DFT results

Q: What does r2SCAN give for the (10-14) surface of YOsIr in R-3m?
A: The surface energy is 2.2 J/m².

Task: estimate the r2SCAN result for LiTaSiO5 in P21/c.
Answer: net magnetic moment 0.0 μB per atom

Task: estimate the r2SCAN result for Ti2VN3 in C2/m.
Answer: formation energy -1.7 eV per atom

Q: What does r2SCAN give for a (331)-oriented surface of ZrTaCo4 in F-43m?
A: The surface energy is 2.6 J/m².

Task: estimate the HSE06 result for Sb4Se3S3 in P21/m.
Answer: calculated least direct gap 1.64 eV and calculated band gap with spin-orbit coupling 1.48 eV
As measured, Sb4Se3S3 (alloy, Pnma) has a band gap of 1.33 eV (nanostructure, optical absorption).

Q: What does r2SCAN+U give for ZnV7O17 in P2?
A: The volume is 15 Å³ per atom.

Task: estimate the r2SCAN+rVV10 result for Pr3SiBr5 in C2/m (remark: 4f moments left out).
Answer: net magnetic moment 0.0 μB per atom

Q: What does r2SCAN give for RbTaO3 in Pm-3m?
A: The density is 7.96 g/cm³, the energy above competing phases is 24 meV/atom and the cohesive energy is 6.28 eV/atom.

Task: estimate the r2SCAN+rVV10 result for Ag2CdSiTeSe3 in Cm.
Answer: binding energy of a hydrogen-like acceptor 143.4 meV, orbital radius of a hydrogen-like acceptor 4.7 Å, binding energy of a hydrogen-like donor 14.6 meV, orbital radius of a hydrogen-like donor 46.4 Å and static permittivity that screens a point charge 10.6

Task: estimate the r2SCAN result for a (21-30)-oriented surface of MgTaAs2 in P63/mmc.
Answer: work function 4.5 eV

Task: estimate the HSE06 result for Li2LaSiN3 in C2/m.
Answer: calculated band gap 2.4 eV

Q: What does a learned potential, on a structure that the potential relaxed and DFT didn't give for TaNi5Te2 in I4/mmm?
A: The volume by a learned potential, on a structure that it relaxed and DFT didn't is 16.32 Å³ per atom, the formation energy by a learned potential, on a structure that it relaxed and DFT didn't is -0.290 eV per atom and the energy above rivals by a learned potential, on a structure that it relaxed and DFT didn't is 16 meV per atom.

Q: What does r2SCAN give for Nb3N2 in I4/mmm?
A: The net magnetic moment is 0.0 μB per atom.

Q: What does r2SCAN+rVV10 give for BiPdTe in P63/mmc?
A: The density is 9.90 g/cm³, the energy above competing phases is 353 meV/atom, the cohesive energy is 3.17 eV/atom and the states at Fermi level is 0.43 per eV per atom.
When BiPdTe (michenerite, P213) is measured, the density is 10 g/cm³.

Q: What does r2SCAN+rVV10 give for Dy2Hf2O7 in Fd-3m?
A: The formation energy is -3.9 eV per atom.

Task: estimate the r2SCAN+rVV10 result for the (101) surface of Cs4ZnSe3 in Pnma.
Answer: surface energy 0.3 J/m²